DFT results

Crystal & Symmetry & measured & Functional & Remark & Result \\
\hline
Li₂FeSnO₄ (lithium iron tin oxide) & C2/c, No. 15 & - & r2SCAN+U & - & largest atomic moment 3.42 μB; magnetisation 0.00 T; lead of parallel spins over the best other order -3 meV per magnetic atom \\
Li₄CoO₄ (lithium cobalt oxide) & Cmcm, No. 63 & - & r²SCAN & - & largest atomic moment 2.99 μB; magnetisation 0.00 T; lead of parallel spins over the best other order -42 meV per magnetic atom \\
B₂NU & R3̄m, No. 166 & - & r²SCAN & - & largest atomic moment 2.10 μB; magnetisation 0.00 T; size of the spin polarisation at Fermi level 0.0 %; lead of parallel spins over the best other order -52 meV per magnetic atom \\
Y6CoTe2 & Amm2 & - & r²SCAN & - & largest atomic moment 1.31 μB; magnetisation 0.00 T; size of the spin polarisation at Fermi level 0.0 %; lead of parallel spins over the best other order -16 meV per magnetic atom \\
LiCrO₂ (lithium chromium oxide) & I4₁/amd, No. 141 & LiCrO2 (R-3m): ordered moment 2.68 μB (for Cr, give or take 0.13) & r²SCAN & - & largest atomic moment 2.38 μB; magnetisation 0.00 T; lead of parallel spins over the best other order -63 meV per magnetic atom \\
Au-Mn-In compound Au₂MnIn & Fm3̄m, No. 225 & - & r²SCAN & the magnetic order is undecided & largest atomic moment 4.26 μB; magnetisation 0.70 T; size of the spin polarisation at Fermi level 31 %; lead of parallel spins over the best other order 3 meV per magnetic atom \\
MnZrF₆ (manganese zirconium fluoride) & Imma, No. 74 & - & r²SCAN & - & largest atomic moment 4.10 μB; magnetisation 0.00 T; lead of parallel spins over the best other order -19 meV per magnetic atom \\
CrGe (chromium germanide) & C2/m, No. 12 & - & r²SCAN & - & largest atomic moment 2.74 μB; lead of parallel spins over the best other order -233 meV per magnetic atom \\
W₆Co₁₆Si₇ (tungsten cobalt silicide) & Fm3̄m, No. 225 & - & r²SCAN & - & largest atomic moment 0.93 μB; magnetisation 0.00 T; size of the spin polarisation at Fermi level 0.0 %; lead of parallel spins over the best other order -13.6 meV per magnetic atom \\
Sr₂CuMnO₆ (strontium copper manganese oxide) & Fm3̄m, No. 225 & - & r²SCAN & - & largest atomic moment 2.50 μB; magnetisation 0.61 T; size of the spin polarisation at Fermi level 59 %; lead of parallel spins over the best other order 43 meV per magnetic atom \\
CsCoO2 & Cmcm & CsCoO2 (Cmce): ordered moment 2.628 μB (for Co, 300 K, neutron powder diffraction) & r2SCAN+rVV10 & - & largest atomic moment 1.56 μB; magnetisation 0.00 T; lead of parallel spins over the best other order -117 meV per magnetic atom \\
NaFe₅O₈ (sodium iron oxide) & R3̄m, No. 166 & - & r2SCAN+U & - & largest atomic moment 3.95 μB; magnetisation 0.39 T; lead of parallel spins over the best other order -253 meV per magnetic atom \\
CrFeO₇P & P2₁, No. 4 & - & r2SCAN+U & - & largest atomic moment 3.95 μB; magnetisation 0.00 T; lead of parallel spins over the best other order -12 meV per magnetic atom \\
MnO₂ (manganese oxide) & P3̄1m, No. 162 & MnO2 (rutile, P42/mnm): ordered moment 2.34 μB (for Mn, neutron scattering) & r²SCAN & - & largest atomic moment 2.41 μB; magnetisation 0.00 T; lead of parallel spins over the best other order -66.9 meV per magnetic atom \\
BeCrO₃ (beryllium chromium oxide) & Pnma, No. 62 & - & r2SCAN+U & - & largest atomic moment 1.95 μB; magnetisation 0.54 T; size of the spin polarisation at Fermi level 100 %; lead of parallel spins over the best other order 16.4 meV per magnetic atom \\
Li₃MgMn₂N₃ (lithium magnesium manganese nitride) & Imm2, No. 44 & - & r2SCAN+rVV10 & - & largest atomic moment 3.38 μB; magnetisation 0.00 T \\
Ce3Ga2B12 & Cmmm & - & r²SCAN & the magnetic order is undecided & largest atomic moment 1.00 μB; magnetisation 0.06 T; size of the spin polarisation at Fermi level 39 %; lead of parallel spins over the best other order -17 meV per magnetic atom \\
Li₂Cu₂O₃ (lithium copper oxide) & Immm, No. 71 & - & HSE06 & - & largest atomic moment 0.70 μB; magnetisation 0.00 T; lead of parallel spins over the best other order -73 meV per magnetic atom \\
ScMnPd2 & Fm-3m & - & r²SCAN & - & largest atomic moment 4.24 μB; magnetisation 0.80 T; size of the spin polarisation at Fermi level 3 %; lead of parallel spins over the best other order 14 meV per magnetic atom \\
Ni2MnO3 & P-3m1 & - & r2SCAN+U & - & largest atomic moment 4.19 μB; magnetisation 0.00 T; lead of parallel spins over the best other order -100 meV per magnetic atom \\
LiTiTe₂ (lithium titanium telluride) & P3̄m1, No. 164 & - & r2SCAN+D4 & - & largest atomic moment 0.93 μB; magnetisation 0.12 T; size of the spin polarisation at Fermi level 100 %; lead of parallel spins over the best other order 2 meV per magnetic atom \\
Lu₂MnSe₄ spinel & - & - & PBE & - & largest atomic moment 4.20 μB; magnetisation 0.00 T; lead of parallel spins over the best other order -11 meV per magnetic atom \\
Gd-Co-Zn-Ga compound GdCoZnGa₃ & Cmcm, No. 63 & - & r2SCAN+rVV10 & - & largest atomic moment 7.10 μB; magnetisation 0.00 T; size of the spin polarisation at Fermi level 0.0 %; lead of parallel spins over the best other order -14 meV per magnetic atom \\
Cr₂F₅ (chromium fluoride) & C2/m, No. 12 & Cr2F5 (C2/c): ordered moment 3.59 μB (for Cr, the larger of two sites', assigned to Cr²⁺, at 2 K, by neutron diffraction, on a powder) & r2SCAN+U & - & largest atomic moment 2.91 μB; magnetisation 0.00 T; lead of parallel spins over the best other order -75 meV per magnetic atom \\
GeHLaMn & P4/nmm, No. 129 & - & r²SCAN & - & largest atomic moment 3.83 μB; magnetisation 0.00 T; size of the spin polarisation at Fermi level 0.0 %; lead of parallel spins over the best other order -279 meV per magnetic atom \\
LaWO3 & Pnma & - & r2SCAN+U & - & largest atomic moment 1.40 μB; magnetisation 0.00 T; lead of parallel spins over the best other order -127 meV per magnetic atom \\
Mn-Ni-Bi compound Mn₂NiBi₂ & P6₃mc, No. 186 & - & r²SCAN & - & largest atomic moment 4.09 μB; magnetisation 0.90 T; size of the spin polarisation at Fermi level 48 %; lead of parallel spins over the best other order 95 meV per magnetic atom \\
Co₄S₅Se₃ & R3, No. 146 & - & r²SCAN & - & largest atomic moment 1.13 μB; magnetisation 0.26 T; size of the spin polarisation at Fermi level 100 %; lead of parallel spins over the best other order 81 meV per magnetic atom \\
Li₄Ni₃Fe₄O₁₁ (lithium nickel iron oxide) & C2/m, No. 12 & - & r2SCAN+U & - & largest atomic moment 3.94 μB; magnetisation 0.00 T; lead of parallel spins over the best other order -135 meV per magnetic atom \\
NiCrO₄ (nickel chromium oxide) & Cmcm, No. 63 & - & r2SCAN+rVV10 & - & largest atomic moment 1.56 μB; magnetisation 0.00 T; lead of parallel spins over the best other order -16 meV per magnetic atom \\
Li-Sc-Co compound LiScCo₄ & F4̄3m, No. 216 & - & r²SCAN & - & largest atomic moment 1.80 μB; magnetisation 0.86 T; size of the spin polarisation at Fermi level 60 %; lead of parallel spins over the best other order 119.6 meV per magnetic atom \\
Mn-Pd-Pt compound Mn₂PdPt & I4/mmm, No. 139 & Mn2PdPt (L1_0 (CuAu-I type), Pt/Pd disordered, P4/mmm): ordered moment 4.093 μB (for Mn, 296 K, neutron powder diffraction) & PBE & - & largest atomic moment 3.73 μB; magnetisation 0.00 T; size of the spin polarisation at Fermi level 0.0 %; lead of parallel spins over the best other order -281 meV per magnetic atom \\